Computed values

- ZrRuTe (F-43m): DFT-r2SCAN directionally averaged hole effective mass (harmonic mean) 0.704 m0
- BaCa2Zn2 (Cmmm): DFT-HSE06 frequency of the lowest Γ-point optical mode (negative values denote imaginary frequencies) 53.95 cm-1
- In3Al2P5 (I-4m2), -1% biaxial strain in the (001) plane: DFT-PBEsol atomic volume 23.1 Å³/atom
- InGa2AlSb4 (I-42m): DFT-HSE06 frequency of the lowest Γ-point optical mode (negative values denote imaginary frequencies) 55.22 cm-1
- Y2Fe4Si3Ge (Amm2), +1.2% biaxial strain in the (001) plane: DFT-PBEsol density of states within about 0.2 eV of the Fermi energy 0.875 states/eV per atom, strain energy Es 2.940 meV per atom, half-trace of the in-plane stress tensor (compression negative) 2.900 GPa
- LuFe2Si2 (I4/mmm): DFT-HSE06 calculated band gap 0.00 eV
- Bi2Se3 (R-3c): r2SCAN+D4 atomic volume 31.0 Å³/atom; vs experiment: Bi2Se3 (R-3m): volume 28.38 Å³/atom (diffraction)
- BaCdIn3 (I4mm): HSEsol density of states within about 0.2 eV of the Fermi energy 0.277 states/eV per atom
- LiMgHgBi (F-43m): DFT-PBEsol frequency of the lowest Γ-point optical mode (negative values denote imaginary frequencies) 59.20 cm-1
- Rb2SiGeH6 (Pm): DFT-r2SCAN frequency of the lowest Γ-point optical mode (negative values denote imaginary frequencies) 51.21 cm-1, relative permittivity εr (electronic contribution, averaged over directions) 3.317, long-wavelength index of refraction (isotropic average) 1.821
- Zn3HgW2O8 (P1): LC-ωPBE calculated band gap 6.36 eV
- HgCd3Se4 (P-43m): DD-r2SCANH+SOC calculated lowest direct bandgap 1.097 eV